First-principles data

Compound  Symmetry  Case  Functional  Result  experimental value
B19 TiAu  -  (100) biaxial strain, ε = -3%  DFT (LDA)  average volume per atom 15.3 Å3/atom  unstrained TiAu (Pm-3m): volume 17.23 Å³/atom (diffraction)
Zn4SiGeO8  F-43m  -  MACE-MPA-0 (machine-learned potential)  average volume per atom 10.5 Å3/atom  -
HfThCl8  I-4m2  -  EV93  computed E_gap 3.66 eV  -
CaIn2Ga2  P-3m1  -  PET-OMAD-S (machine-learned potential)  average volume per atom 24.5 Å3/atom  -